Computed values

## SrHfMoO6 [F-43m]
GGA-PBE results
E_f: -2.75 eV atom⁻¹

## rhombohedral PbFe2ZrO6 [R3]
GGA-PBE results
volume per atom: 12.3 Å3/atom

## triclinic GaAlPBi [P1]
MS2 results
calculated energy band gap: 0.00 eV

## hexagonal RhCo [P-6m2], +0.5% (11-20) biaxial strain
GGA-PBEsol results
volume per atom: 12.4 Å3/atom

## cubic barium zirconate, uniaxial [001] strain of -1.2%
PBE0@PBE results
calculated energy band gap: 5.71 eV
lab value: unstrained BaZrO3 (cubic perovskite, Pm-3m): band gap 5.3 eV

## rhombohedral zinc germanium nitride [R3m]
GGA-PBE results
remark: without LO-TO splitting
maximum zone-center phonon frequency (no LO-TO splitting): 743 cm⁻¹
lab value: ZnGeN2 (Pna21): highest zone-centre phonon 785.9 cm⁻¹ (single crystal, polarized micro-Raman)

## diamond cubic silicon
LDA results
calculated direct gap E_g,dir: 2.519 eV
lab value: smallest direct gap 3.4 eV (298 K, at Γ)

## orthorhombic ordered Ta0.25Nb0.75N [Pmm2]
r²SCAN results
electron effective mass: 0.49 m_e

## cubic NiRhZnSi [F-43m], at 6 GPa
GGA-PBE results
lattice parameter along the a axis: 5.829 Å
crystal density: 8.553 g/cm^3
average distance from each atom to its closest neighbor: 2.524 Å
avg. NN distance at the Rh site (8 neighbors): 2.524 Å

## GeSiO4 [P2]
r²SCAN results
E_f: -2.38 eV atom⁻¹

## hexagonal tin dioxide [P6_222]
WC results
remark: doubtful: it includes the strain energy of another functional's geometry
E_f: -1.28 eV atom⁻¹
lab value: SnO2 (P42/mnm): formation enthalpy -138.1 kcal/mol (291 K)

## cubic Sr2SnFeO6 [Fm-3m]
HSE results
largest local magnetic moment (spin contribution): 3.746 μ_B

## orthorhombic FeCoAl2 [Pmc2_1]
vdW-DF-cx results
average DOS within approximately ±0.2 eV of the Fermi level: 0.876 states/eV per atom
electron spin polarization in an energy window around E_F: -47.52 %
largest local magnetic moment (spin contribution): 1.911 μ_B

## tetragonal ordered Ba0.5Sr0.5TiO3 [P4/mmm]
GGA-PBE results
remark: doubtful
hole eff. mass (directional harmonic avg.): 1.110 m_e

## NiGeSTe [R3m], on the lattice of SnGeSTe
GGA-PBE results
average DOS within approximately ±0.2 eV of the Fermi level: 0.997 states/eV per atom
mean Fermi velocity ⟨v_F⟩: 2.342 10⁵ m/s

## wurtzite AlSb [P63mc]
GGA-PBE results
remark: without LO-TO splitting
maximum zone-center phonon frequency (no LO-TO splitting): 311 cm⁻¹
lab value: AlSb (F-43m): highest zone-centre phonon 319 cm⁻¹ (infrared reststrahlen reflectivity)